When Zr8Co7Bi8 (F-43m, No. 216) is calculated with DFT-r2SCAN, the K0 is 122 GPa. We ran HSE06+D3 on CsBe2Al2SbTe4 (C222, No. 21) and found that its calculated density is 4.40 g cm⁻³ and its energy above the lowest-energy combination of other phases is 195 meV atom⁻¹. When the (100) surface of Ni7CuGe4 (Pm) (slab: large) is calculated with DFT-r2SCAN, the r2SCAN-calculated hydrogen adsorption energy ΔE_H is -0.17 eV. When CsAgF4 (Cmc2_1, No. 36) is calculated with DFT-r2SCAN, the heat of formation is -1.91 eV per atom. When CaNb2O4 (Pbcn) is calculated with DFT-r2SCAN, the volume per atom is 12.6 Å³ per atom. When CaNb2O4 (Pbcm) is measured, the volume is 12.55 Å³/atom (diffraction). When a (101)-oriented surface of Pb8Bi9Te9 (Imm2, No. 44) is calculated with r2SCAN+rVV10 (remark: perhaps lowered by a distortion), the specific surface energy is 0.39 J/m². When CaScAl3O7 (P-1, No. 2) is calculated with HSEsol, the calculated E_gap is 6.24 eV. We ran DFT-r2SCAN on Cu3Fe2IrO6 (C2/m, No. 12) and found that its K0 is 161 GPa.